Simulation summary

When Bi4O9Zn (P2/c, #13) is calculated with r²SCAN, the shear modulus is 37.9 GPa, the elastic modulus (E) is 99.3 GPa, the lateral contraction ratio ν is 0.31, the ρ_calc is 8.61 g/cc, the bulk modulus under hydrostatic loading is 83.8 GPa and the elastic anisotropy index Aᵁ is 0.22.

When PtS6V2 (C2/m, #12) is calculated with r²SCAN+rVV10, the interband ε_2 at 3 eV is 12 and the interband ε_2 at 5 eV is 7.8.

When CsCuCrF6 (Imma) is calculated with r²SCAN+U, the atomic volume is 15.3 Å3/atom.

When SrAgAs (P63/mmc) is calculated with r²SCAN, the Pugh ratio (K/G) is 1.58, the compressional wave velocity is 4.12 km s⁻¹, the transverse speed of sound is 2.42 km s⁻¹, the Debye sound velocity v_D is 2.68 km s⁻¹, the Debye temperature θ_D is 273 K and the amorphous limit of the lattice thermal conductivity is 0.58 W/m·K. Experiment gives it a Debye temperature of 220 K (single crystal, calorimetric, low-temperature Cp/T fit with T^3 and T^5 terms).

When Ir2NiSe4 (Fd-3m, #227) is calculated with r²SCAN, the average Ni Bader charge is 0.35 e, the average Ir Bader charge is 0.24 e and the average Se Bader charge is -0.21 e.

When Cl6CsLiPb2 (P1, #1) is calculated with r²SCAN+rVV10, the E_form is -1.71 eV/atom.

When TlHgAuTe2 (P2/c) is calculated with r²SCAN+rVV10, the electronic density of states N(E_F) with SO coupling is 0.03 per eV per atom.

When Sr6HoSc(BO3)6 (R-3) is calculated with r²SCAN shifted to the HSE06 gap (remark: 4f levels left out), the photon energy at which the direct absorption coefficient reaches 1 μm⁻¹ is 6.64 eV, the calculated absorption onset energy minus bandgap is 0.08 eV, the photon energy at which the direct absorption coefficient reaches 10 μm⁻¹ is 6.82 eV, the 589 nm absorption coefficient due to k-conserving transitions is 0.00 per μm and the photovoltaic efficiency limit of a 0.5 μm film from direct optical transitions is 0.0 %.

When monoclinic sodium vanadyl phosphate is calculated with r²SCAN+U, the C46 is 13.6 GPa.

We ran HSE on Cs2NdTbS4 (P-3m1) (remark: 4f levels left out) and found that its calculated band gap is 3.03 eV.

We ran HSE on B14Cl2Li10O25 (F23, #196) and found that its calculated smallest direct gap is 8.30 eV and its bandgap calculated with spin–orbit coupling (SOC) is 8.30 eV.

We ran r²SCAN on WPd9Zn2 (P4/mmm) and found that its CIELAB lightness L* is 84, its redness (a*) is 2, its b* value is 3 and its C* (CIELAB color) is 4.

We ran r²SCAN on CaCuSSe2Y (Cmcm, #63) and found that its principal EFG component V_zz at the Ca site is -1.36 ×10²¹ V/m², its η of the EFG at Ca is 0.87, its abs(C_Q) for Ca is 1.34 MHz, its Ca NQR frequency ν_NQR (highest line) is 0.264 MHz, its principal EFG component V_zz at the Y site is 0.89 ×10²¹ V/m² and its η of the EFG at Y is 0.11.

We ran r²SCAN on YFe5B2 (Immm) and found that its abs. cross section per particle volume (small sphere in water, 400–700 nm) is 14 μm²/μm³ and its abs. cross section per particle volume (small sphere in water, 700–1350 nm) is 4.7 μm²/μm³.

When BeKLuS3 (Cmcm, #63) is calculated with r²SCAN, the mean K Bader volume is 21.3 Å3, the mean Lu Bader volume is 13.3 Å3, the mean Be Bader volume is 2.2 Å3 and the mean S Bader volume is 33.0 Å3.

We ran r²SCAN+U on F8Mn2Sn (C2/m, #12) and found that its conduction-band effective mass 11° off the bc-plane normal is 0.55 m₀ and its effective mass of electrons in the plane perpendicular to that direction is 0.61 m₀.

We ran r²SCAN on IrNd3O7 (Pm, #6) and found that its E_form is -2.80 eV/atom.

We ran r²SCAN on AuC2GaHf4 (P-6m2, #187) and found that its atomic volume is 16.3 Å3/atom.

When CoFe2Mn6 (P21/m, #11) is calculated with r²SCAN, the atomic volume is 13.0 Å3/atom.

When Ce2Ir7 (R-3m, #166) is calculated with r²SCAN (remark: metallic, and in good metals electrons carry most of the heat), the Pugh ratio (K/G) is 2.74, the compressional wave velocity is 4.53 km s⁻¹, the transverse speed of sound is 2.24 km s⁻¹, the Debye sound velocity v_D is 2.52 km s⁻¹, the Debye temperature θ_D is 288 K and the amorphous limit of the lattice thermal conductivity is 0.74 W/m·K.

When CsF5Pu (C2/c, #15) is calculated with r²SCAN, the n-type DOS effective mass is 14 m₀, the conduction band effective density of states N_c at 300 K is 1.3e+21 per cm³, the gap to the next-higher conduction band in the same spin channel is 0.00 eV, the E_CBM(opposite spin) − E_CBM is 1.02 eV, the m_h* is 45 m₀ and the hole DOS effective mass is 14 m₀.

When Bi3Br2KO4 (Amm2, #38) is calculated with r²SCAN, the mean K Bader volume is 18.1 Å3, the mean Bi Bader volume is 21.0 Å3, the mean O Bader volume is 14.1 Å3 and the mean Br Bader volume is 35.4 Å3.

We ran r²SCAN on Ca6NP2S (P21/c, #14) and found that its E_form is -1.36 eV/atom.

We ran r²SCAN on PTiV2 (Cmcm, #63) and found that its average interband ε₂ between 800 and 2500 nm is 38.